Computed values

Within HSEsol, double perovskite Ba$_{2}$MgTeO$_{6}$ is found to have a volume of 13 Å³ per atom. Within r2SCAN+U+rVV10, the Ca$_{2}$TiWO$_{6}$(110) surface (P2$_{1}$/c) is found to have a surface energy of 1.6 J/m². Within r2SCAN+D4, Ta2NbS6 (C2/m) is found to have a volume of 20 Å³ per atom. Within r2SCAN, the (210) surface of Ti2VO4 (Fdd2) is found to have a surface energy of 1.5 J/m². ZnTiNb$_{2}$O$_{8}$ (P2) was studied in r2SCAN, where its shear modulus equals 63 GPa and its Young's modulus equals 169 GPa. Ca3Ti2O7 (Cmc21) (gap: HSE06, wavelength: 589, thickness: 500) was studied in r2SCAN with independent particles and HSE06's gap, at 589 nm, where its refractive index at 589 nm, if that lies below the direct gap equals 2.17 and its birefringence at 589 nm, if that lies below the direct gap equals 0.036. Within r2SCAN, thortveitite-type Er$_{2}$Si$_{2}$O$_{7}$ is found to have a volume of 13 Å³ per atom. In the lab, Er2Si2O7 (P21/c) shows a volume of 12.69 Å³/atom (diffraction). Within r2SCAN, the Ca$_{3}$Ir(111) surface (Pnma) is found to have a work function of 2.7 eV. Na$_{2}$ZnGe$_{2}$S$_{6}$ (Cc) was studied in r2SCAN, where its density equals 2.91 g/cm³, its energy above competing phases equals -3 meV/atom and its cohesive energy equals 3.50 eV/atom. As measured, Na2ZnGe2S6 (Cc) has a density of 2.988 g/cm³ (monoclinic, calculated from X-ray cell). Within HSE06, Ca3UN4 (I4/mmm) is found to have a volume of 15 Å³ per atom. Within r2SCAN, the SrMg$_{5}$(10$\bar{1}$0) surface (P6/mmm) is found to have a surface energy of 0.7 J/m². Within r2SCAN+rVV10, La3InTe6 (Cmc21) is found to have a bulk modulus of 39 GPa.